Simulation summary

- spinel silicon nitride: HSE06 calculated E$_{g}$^dir 4.709 eV; vs measured: band gap = 4.8 eV (c (cubic))
- barium lead zirconium oxide (BaPbZr$_{2}$O$_{6}$) (space group I-42m): r2SCAN calculated E$_{g}$^dir 3.921 eV
- C (space group Fd-3m): PBE0 calculated E$_{g}$^dir 7.721 eV; vs measured: smallest direct gap = 7.3 eV (diamond, Γ25'v to Γ15c)
- yttrium scandium gallium nitride (YScGaN$_{3}$) (space group Imm2), on the lattice of YScInN3: r2SCAN0 calculated E$_{g}$^dir 3.449 eV
- Hf$_{3}$GeO$_{8}$ (space group P2/m): SCAN calculated E$_{g}$^dir 2.841 eV
- Cd$_{4}$SiS$_{6}$ (space group Cc), +4.5% shear strain between [010] and [001]: PBEsol calculated E$_{g}$^dir 1.381 eV; vs measured: unstrained Cd4SiS6 (monoclinic, Cc): band gap = 2.75 eV
- Ga3AsSb2 (space group Imm2), +5.4% shear strain between [010] and [001]: PBEsol (remark: doubtful: the gap is so narrow that the bands may be crossed or inverted) calculated E$_{g}$^dir 0.131 eV
- tin nitride (space group I-43d): HSE06@PBE (remark: doubtful: a single step from semilocal orbitals may not be sound here) calculated E$_{g}$^dir 0.778 eV; vs measured: Sn3N4 (γ, spinel, Fd-3m): band gap = 1.6 eV (direct, approximate)
- rock-salt CsF (space group Fm-3m), +2% biaxial strain in the (001) plane: GW (G0W0 from PBE) calculated E$_{g}$^dir 8.454 eV
- ordered In$_{0.5}$Ga$_{0.5}$S, 2D form, -0.5% uniaxial strain along a shortest lattice vector: PBE0@PBE calculated E$_{g}$^dir 3.542 eV
- GeO2 (space group P6322): PBEsol calculated E$_{g}$^dir 3.169 eV; vs measured: GeO2 (rutile, P42/mnm): band gap = 4.68 eV (10 K, optical absorption)
- scandium indium aluminum nitride (Sc$_{2}$In$_{3}$AlN$_{6}$) (space group Cm): LDA calculated E$_{g}$^dir 1.254 eV
- lead tin titanium oxide (Pb$_{2}$SnTiO$_{6}$) (space group P4/mmm): LDA calculated E$_{g}$^dir 1.726 eV
- Na2CaSnO4 (space group C2/m): HSE06@PBE calculated E$_{g}$^dir 3.776 eV
- In2B3N5 (space group Fmm2), at 0.5 GPa: HSE06@PBE calculated E$_{g}$^dir 3.652 eV
- ordered PbZr$_{0.5}$Ti$_{0.5}$O$_{3}$ (space group P4/mmm): PBEsol+U calculated E$_{g}$^dir 2.158 eV
- rock-salt potassium bromide: r2SCAN0 calculated E$_{g}$^dir 6.768 eV; vs measured: band gap = 7.4 eV
- MgZn2O3 (space group P3m1), +1.5% biaxial strain in the (10-10) plane: HSE06@PBE calculated E$_{g}$^dir 2.895 eV; vs measured: MgZn2O3 (alloy, P63mc): band gap = 3.99 eV (film, optical transmission)
- Al2AsSb (space group P3m1), +2% biaxial strain in the (0001) plane: HSE06@PBE calculated E$_{g}$^dir 0.752 eV
- AlBN$_{2}$ (space group P-4m2), -2.4% biaxial strain in the (001) plane: GW (G0W0 from PBEsol) calculated E$_{g}$^dir 4.762 eV
- lithium zinc indium selenide (LiZn$_{2}$InSe$_{4}$) (space group I-42m): PBE calculated E$_{g}$^dir 1.361 eV
- tantalum iridium oxide (TaIrO$_{4}$) (space group P2$_{1}$/c): HSE06@PBE calculated E$_{g}$^dir 2.059 eV
- ordered Sn$_{0.25}$Si$_{0.75}$O$_{2}$ (space group P2/m), on the lattice of GeSi3O8: RPBE calculated E$_{g}$^dir 4.021 eV
- cesium gallium fluoride (CsGaF$_{4}$) (space group I-4m2): HSE06@PBE calculated E$_{g}$^dir 8.143 eV
- sodium indium bromide (NaInBr$_{4}$) (space group P3m1), on the lattice of AgInBr4: LDA (remark: doubtful: the gap is so narrow that the bands may be crossed or inverted) calculated E$_{g}$^dir 0.227 eV
- indium(I) iodide, 2D form: r2SCAN calculated E$_{g}$^dir 2.608 eV
- ordered GeS$_{0.5}$Se$_{0.5}$ (space group Pmn2$_{1}$), -1.6% biaxial strain in the (010) plane: LDA calculated E$_{g}$^dir 0.811 eV; vs measured: unstrained GeS0.5Se0.5 (alloy, Pnma): smallest direct gap = 1.38 eV (polarised absorption and photoreflectance)
- indium gallium aluminum nitride (InGa$_{3}$Al$_{2}$N$_{6}$) (space group P3m1): PBE calculated E$_{g}$^dir 1.050 eV
- ordered Sn$_{0.5}$Si$_{0.5}$Se$_{2}$ (space group C2), -4.5% biaxial strain in the (010) plane, other dimensions held: HSE06@PBE calculated E$_{g}$^dir 1.610 eV
- SrZrO3 (space group Pm-3m), on the lattice of SrTiO3: r2SCAN0 calculated E$_{g}$^dir 6.419 eV
- Hg$_{3}$SeTe$_{2}$ (space group I-4m2): B3LYP calculated E$_{g}$^dir 0.244 eV
- ordered Cd$_{0.75}$Zn$_{0.25}$Se (space group P3m1): HSE06 calculated E$_{g}$^dir 1.688 eV